Computed values

Compound, Space group, measured, Theory, Result
dibarium ferrite (Ba₂Fe₂O₅), P4/mmm, "BaFeO2.5 (monoclinic vacancy-ordered perovskite, P21/c): ordered moment 4.2 μB (for Fe, 300 K, neutron powder diffraction)", r2SCAN+U, max. atomic-sphere spin moment ms 3.72 μ_B
Ac₂SnO₂, I4/mmm, -, r2SCAN+rVV10, "unsigned on-site spin magnetic moment (Sn, w/ SOC) 0.38 μ_B"